Computed values

D03 Fe3Ga, Ni atom occupying a Fe lattice site (Ni_{Fe}) (next to 8 Fe), substitution level 1/24 | PBEsol+DMFT | largest lasting moment of a d shell in the paramagnet 2.341 μB | largest instantaneous moment of a d shell 2.623 μB
ZrTiSnS6 [R3, No. 146], 2D sheet, 1-layer slab | HISS | ionization energy 7.6 eV
Si6C [R3m, No. 160] | r2SCAN meta-GGA | lattice constant a 3.641 Å | lattice constant c 63.28 Å
rhombohedral Sb2Te3 [R-3m], Nb substituting for Sb, 1 in 14 | rVV10 | net spin moment of the cell 1.938 μB | largest spin moment on one atom 1.294 μB
In7AlAs8 [I-4m2], Cd substituting for In (site 2 of 2), 1 in 14 | DFT (PBEsol) (remark: doubtful) | substitution energy 0.8 eV
BaAuP [P6_3/mmc, No. 194], Sn atom occupying a P lattice site (Sn_{P}), dopant: Sn, 25% | DFT (PBEsol) | density of states within about 0.4 eV of the Fermi level 0.273 states/eV per atom
UAu2 [P6/mmm, No. 191] | PET-OMat-S (machine-learned potential) (remark: not the ground state) | volume 21 Å³ per atom; vs expt.: volume = 20.31 Å³/atom (diffraction)
Ta5NbS8 [Pm] | r2SCAN meta-GGA | density 7.718 g/cm³ | mean distance to the nearest neighbour 2.477 Å | lattice constant a 9.648 Å | lattice constant b 3.342 Å | lattice constant c 9.659 Å | β of the conventional cell 120.0 °
Rb2TlBr3 [Immm], (001) surface, 21.5 Å film | PET-OMat-S (machine-learned potential) | surface energy 0.2 J/m²
Sr2Bi2O2Te3 [C2/m, No. 12], neutral O vacancy (V_{O}), 27 atoms per supercell, pure elements as reference | DFT (PBEsol) | formation energy 3.6 eV
Nb2CoSi2 (010) [C2/m, No. 12], film 7.3 angstroms in thickness | DFT (PBEsol) | density of states within about 0.2 eV of the Fermi level 0.876 states/eV per atom
kotulskite (PdTe) [P6_3/mmc, No. 194], P atom occupying a Pd lattice site (P_{Pd}), substitution level 1/16 | optB88-vdW | density of states within about 0.4 eV of the Fermi level 0.541 states/eV per atom
TaMoCN [P3m1], neutral N interstitial, 32-atom cell | MS2 | density of states within about 0.4 eV of the Fermi level 0.312 states/eV per atom
Ga2PSb [P1, No. 1], neutral Sb vacancy (V_{Sb}) (site 2 of 3), calculated in a cell of 24 atoms | HSE06 hybrid DFT | computed gap between filled and empty levels 0.000 eV
CaZr2Pd9 [P4/mmm, No. 123] | HISS | density of states within about 0.4 eV of the Fermi level 0.200 states/eV per atom
Hf3TaSe4Te4 [Cm], sheet, 1 layer | MS1 | work function 4.8 eV
Pb4AsI5 (010) [C2/m, No. 12], film 8.9 angstroms in thickness | DFT (PBEsol) | ionization energy 5.2 eV
SiO2 [P2_12_12_1, No. 19] | DFT (PBEsol) | lattice constant a 7.016 Å | lattice constant b 7.115 Å | lattice constant c 7.115 Å; vs expt.: a = 7.09, b = 7.22, c = 7.3 Å (diffraction, on the paper's own axes)
Zr3ZnO [Cmcm, No. 63] | r2SCAN meta-GGA | computed band gap 0.0 eV
Zr2TaRh [P4/mmm], (110) surface, 4.6 Å film | DFT (PBEsol) | surface energy 1.8 J/m²
Pt4S2Se3Te3, Sb atom occupying a Te lattice site (Sb_{Te}) (site 1 of 3) in a sheet, substitution level 1/6 | r²SCAN+D3(BJ) | substitution energy 0.0 eV
TaMo2Se2Te4 [P3m1, No. 156], neutral Te vacancy (V_{Te}) (site 4 of 4), 36 atoms per supercell, pure elements as reference | PET-MAD-S 1.6 (machine-learned potential) (remark: doubtful: it includes the strain energy of another functional's geometry) | formation energy 2.5 eV
Pb2CdO2BrCl [P-1] | rVV10 | volume 23 Å³ per atom
Cu2Al (10-10) [P-3m1, No. 164], film 3.6 angstroms in thickness | DFT (PBEsol) | density of states within about 0.2 eV of the Fermi level 0.614 states/eV per atom
Hf6PtTe2 [P31m, No. 157], neutral Te vacancy (V_{Te}), calculated in a cell of 27 atoms | DFT (PBEsol) | density of states within about 0.4 eV of the Fermi level 0.733 states/eV per atom
Pt2Ni3 [I4/mmm, No. 139] | MEAM (force field) | volume 13 Å³ per atom
GeSiO4 [P21/c], (001) surface, 7.0 Å film | DFT (PBEsol) | ionization energy 7.2 eV
SrPd4In6 [I-42m, No. 121] | PET-OMat-S (machine-learned potential) | lowest optical phonon at the zone centre (negative if imaginary) 43.85 cm⁻¹
VN (110) [I4_1md, No. 109], film 7.5 angstroms in thickness | DFT-LDA | ionization energy 3.6 eV
K2Hg2SO3Cl4 [P2_1/m, No. 11], neutral S-on-Hg antisite (S_{Hg}) (next to 2 Cl), 24 atoms per supercell, pure elements as reference | DFT (PBEsol) | formation energy 2.6 eV
HfW2RuO8 (010) [Cmm2, No. 35], film 3.4 angstroms in thickness | HSE06 hybrid DFT | computed smallest direct gap 1.187 eV
RuAlO4 [P21/c], N substituting for O (next to 2 Al and 1 Ru), 1 in 24 | DFT (PBEsol) | density of states within about 0.4 eV of the Fermi level 0.530 states/eV per atom | spin polarisation near the Fermi level -12.16 % | net spin moment of the cell 2.689 μB | largest spin moment on one atom 0.561 μB